{"compound": "Sb2AsPO8", "system": "ultrathin sheet", "method": "r2SCAN+D4", "remark": "doubtful", "ionization potential [eV]": 6.84}
{"compound": "α-Ga2O3", "space_group": "R-3c, #167", "system": "-3% biaxial strain in the (0001) plane", "method": "GGA-PBEsol", "hole conductivity effective mass (directional harmonic mean) [m_0]": 1.213, "⟨σ∥⟩ (tension positive) [GPa]": -15.00}
{"compound": "Ga2Al2Sb3As", "space_group": "R3m", "system": "+0.5% biaxial strain in the (11-20) plane", "method": "GGA-PBE", "remark": "doubtful: the gap is so narrow that the bands may be crossed or inverted", "computed Eg (direct) [eV]": 0.096}
{"compound": "hexagonal TaNbCN", "space_group": "P-6, #174", "system": "-1% uniaxial strain along [0001]", "method": "GGA-PBE", "average volume per atom [Å3/atom]": 11.9}
{"compound": "orthorhombic Mg4HfTiSe8", "space_group": "P2221, #17", "method": "MACE-MPA-0+D3(BJ) (machine-learned potential)", "B0 [GPa]": 56}
{"compound": "rhombohedral Hg5SeTe4", "space_group": "R3m, #160", "method": "PBE+D3", "formation enthalpy [eV atom⁻¹]": -0.18}
{"compound": "rhombohedral ScBPAs", "space_group": "R3m, #160", "method": "GGA-PBEsol", "remark": "doubtful: the gap is so narrow that the bands may be inverted", "electron band mass [m_0]": 0.49}
{"compound": "Sr6CN2S", "space_group": "P4/mmm", "method": "GGA-PBE", "formation enthalpy [eV atom⁻¹]": -0.31}
{"compound": "trigonal SnGe2Te3", "space_group": "P-3m1, #164", "system": "-2% biaxial strain in the (0001) plane", "method": "GGA-PBEsol", "strain perpendicular to the (0001) plane [%]": 2.020}
{"compound": "tetragonal NiSe", "space_group": "P42/mmc, #131", "system": "-1.5% uniaxial strain along [001]", "method": "PET-OMat-S (machine-learned potential)", "remark": "without LO-TO splitting", "ω_max(Γ) [cm⁻¹]": 307}
{"compound": "Ga4NPAs2", "space_group": "Amm2", "system": "Imm2 order with 50% unlike pairs", "method": "GFN1-xTB (tight binding)", "average volume per atom [Å3/atom]": 20.7}
{"compound": "orthorhombic Ba3Ti2PbO9", "space_group": "Cmmm, #65", "method": "MACE-MPA-0 (machine-learned potential)", "lowest optical-branch frequency at the BZ center (negative for an imaginary mode) [cm⁻¹]": -305.6}
{"compound": "FeOCl", "space_group": "P2/c", "system": "-1% uniaxial strain along [100]", "method": "rVV10", "longest Cl bond length in the first coordination shell [Å]": 2.366, "mean strain normal to the load axis [%]": 0.357}
{"compound": "NiAgCu2In2", "space_group": "P-6m2", "method": "SevenNet-0 (machine-learned potential)", "formation enthalpy [eV atom⁻¹]": 0.09}
{"compound": "tetragonal SnSiGe2", "space_group": "I-42d, #122", "system": "-1.5% biaxial strain in the (001) plane", "method": "r²SCAN", "electron band mass [m_0]": 0.13}
{"compound": "hexagonal SnSSe", "space_group": "P63mc, #186", "method": "PBE0@PBE", "computed Eg [eV]": 1.98, "experiment": "SnSSe (alloy, P-3m1): band gap = 1.59 eV (nanostructure, diffuse reflectance)"}